Compound & Space group & Case & Method & Remark & Computed energy band gap [eV] & experiment \\
\hline
Al$_2$In$_2$NSb$_3$ & Amm2 & - & DFT (r2SCAN) & doubtful: the gap is so narrow that the bands may be crossed or inverted & 0.10 & - \\
Ru3Pd3Ge2Si & P-6 & - & rev-vdW-DF2 & - & 0.00 & - \\
RbKO2 & C2/c & +0.75% uniaxial strain along [001] & hybrid DFT (HSE06) & - & 3.67 & - \\
YGe$_3$ & Cmcm & uniaxial strain ε = -2% along [010] & hybrid DFT (HSE06) & - & 0.00 & - \\
Zn$_4$MgS$_5$ & R3m & cell parameters taken from MgCd$_4$S$_5$ & DFT (LDA) & - & 1.49 & - \\
AgF$_2$H & P6$_3$/mmc & +3% shear, axes [1-100] and [0001] & DFT (r2SCAN) & - & 2.01 & - \\
CsRbTe & P4/nmm & -3% biaxial strain in the (001) plane & TASK & - & 4.40 & - \\
GaAlSSe$_2$ & R3m & - & HSE06+D3 & - & 2.61 & - \\
VW & Amm2 & on the lattice of TiW & LAK & - & 0.00 & - \\
SnYCsCl$_6$ & P312 & -0.75% biaxial strain parallel to (0001) & DFT (r2SCAN) & - & 4.29 & - \\
SnCdCu$_2$STe$_3$ & Cm & under 1 GPa & hybrid DFT (HSE06) & - & 0.82 & - \\
Zr2TiPd3Zn6 & Imm2 & - & hybrid DFT (HSE06) & - & 0.00 & - \\
PtCo$_3$N & Pm-3m & - & HSE12 & - & 0.00 & - \\
MoYN$_3$ & Ama2 & under biaxial strain of +1.5% in the (010) plane, other dimensions fixed & DFT (r2SCAN) & - & 1.23 & - \\
Cs2SiP2 & Ibam & - & r2SCAN0 & - & 2.90 & - \\
MgKRbH$_4$ & I4mm & under 15 GPa & DFT (LDA) & - & 3.36 & - \\
SrPdAl3 & I4mm & +2.25% shear strain between [001] and [110] & DFT (r2SCAN) & - & 0.00 & - \\
CrGe & P2$_1$3 & under biaxial strain of +1.5% in the (001) plane, other dimensions fixed & HISS & - & 0.00 & - \\
chalcopyrite BeCN$_2$ & I-42d & - & hybrid DFT (HSE06) & - & 5.18 & - \\
CrN & P-6m2 & - & DFT (r2SCAN) & - & 0.00 & - \\
Zn$_2$Cd$_4$SSe$_5$ & P3m1 & - & hybrid DFT (HSE06) & - & 1.68 & - \\
In$_4$GaP$_2$As$_3$ & Imm2 & +1% biaxial strain parallel to (001) & HISS & - & 1.24 & - \\
cinnabar (HgS) & P3$_2$21 & +3% biaxial strain parallel to (0001) & SOGGA & - & 1.54 & unstrained HgS (cinnabar (alpha), P3121): band gap 2.1 eV (direct) \\
Ti2TaLi & P4/mmm & - & hybrid DFT (HSE06) & - & 0.00 & - \\
Cs2AgAuTe2 & P-6m2 & +1% uniaxial strain along [0001] & hybrid DFT (HSE06) & - & 0.28 & - \\
Bi12SnO20 & I23 & -3.6% uniaxial strain along [111], other dimensions held & DFT (r2SCAN) & - & 2.74 & unstrained Bi12SnO20 (I23): band gap 2.86 eV (powder, 295 K, diffuse reflectance) \\
ZrSc$_2$N$_2$ & Immm & - & TPSS & - & 0.00 & - \\
SiGeO4 & P2/c & - & DD-PBE0 & - & 6.48 & - \\
half-Heusler SnAuMg & F-43m & - & MS2 & - & 0.00 & - \\
AgCu$_3$Br$_4$ & P-43m & - & hybrid DFT (HSE06) & - & 2.07 & - \\
PSeCl & P2$_1$/m & - & DD-r2SCANH & - & 1.12 & - \\
Pb$_3$HgSe$_3$Te & R3m & under 8 GPa & DFT (PBEsol) & - & 0.00 & - \\